{"formula": "sinoite (Si₂N₂O)", "case": "biaxially strained by +3% in the (100) plane", "xc": "DFT (PBEsol)", "lowest optical phonon at the zone centre (negative if imaginary) [cm⁻¹]": 144.9, "mean electronic relative permittivity": 3.393, "long-wavelength refractive index (mean over directions)": 1.842, "measured": "unstrained Si2N2O (Cmc21): refractive index 1.74 (at 589 nm, least principal value)"}
{"formula": "Ga2BP3", "sg": "Imm2", "case": "-1.5% biaxial strain in the (001) plane", "xc": "DFT (PBEsol)", "lowest optical phonon at the zone centre (negative if imaginary) [cm⁻¹]": 99.40}
{"formula": "hafnium telluride (HfTe₂)", "sg": "P3̄m1", "case": "biaxially strained by +1.2% in the (0001) plane", "xc": "PBE+D3(BJ)", "density of states within about 0.2 eV of the Fermi level [states/eV per atom]": 0.277, "mean Fermi velocity [10⁵ m/s]": 4.742, "energy relative to the unstrained cell [meV/atom]": 2.147, "mean in-plane stress, positive in tension [GPa]": 1.003}
{"formula": "calcium strontium titanium oxide (CaSrTi₂O₆)", "sg": "P4/mmm", "case": "under an applied pressure of 12 GPa", "xc": "PET-OMAD-S (machine-learned potential)", "volume [Å³/atom]": 10.9}
{"formula": "Rb2LiFe3F12", "sg": "C2/m", "xc": "r2SCAN meta-GGA", "net magnetic moment [μB/atom]": 0.28}
{"formula": "InBN₂", "sg": "P4̄m2", "xc": "PET-OMAD-S (machine-learned potential)", "shear modulus (Hill average) [GPa]": 118.6, "Young's modulus (Hill average) [GPa]": 300.2, "elastic constant C11 [GPa]": 394.7, "elastic constant C12 [GPa]": 71.23, "elastic constant C13 [GPa]": 146.3, "elastic constant C33 [GPa]": 416.6}
{"formula": "WRe2", "sg": "Fmmm", "xc": "PET-OMat-S (machine-learned potential)", "formation energy [eV/atom]": 0.20}
{"formula": "Cd₂Sn₂S₃Te", "sg": "Pmmm", "case": "under an applied pressure of 3 GPa", "xc": "WC", "volume [Å³/atom]": 22.8}
{"formula": "Ga2TeSe", "sg": "R-3m", "case": "-2% biaxial strain in the (11-20) plane", "xc": "PET-OMat-S (machine-learned potential)", "volume [Å³/atom]": 23.3}
{"formula": "NaLi₂CuTiSe₄", "sg": "P4̄2m", "case": "under an applied pressure of 1 GPa", "xc": "DFT (PBE)", "volume [Å³/atom]": 24.4}
{"formula": "CdCr₂S₄ thiospinel", "xc": "r2SCAN meta-GGA", "remark": "without LO-TO splitting", "highest zone-center phonon frequency [cm-1]": 388, "measured": "highest zone-centre phonon 396 cm⁻¹ (cubic spinel, single crystal, Raman scattering)"}
{"formula": "Li3VS4", "sg": "P-43m", "xc": "DFT-LDA", "volume [Å³/atom]": 23.7}
{"formula": "α-SnS", "sg": "Pnma", "xc": "rVV10", "lowest optical phonon at the zone centre (negative if imaginary) [cm⁻¹]": 36.19}
{"formula": "calcium tin titanium oxide (CaSnTi₂O₆)", "sg": "P4/mmm", "xc": "DFT-LDA", "hole mass (harmonic mean over directions) [m_e]": 0.809}
{"formula": "molybdenum sulfide (MoS₂)", "case": "sheet", "xc": "HSE06 hybrid DFT", "calculated smallest direct gap [eV]": 2.367}
{"formula": "cesium scandium fluoride (CsScF₄)", "sg": "I4̄m2", "xc": "DFT (PBEsol)", "density [g/cm³]": 3.465}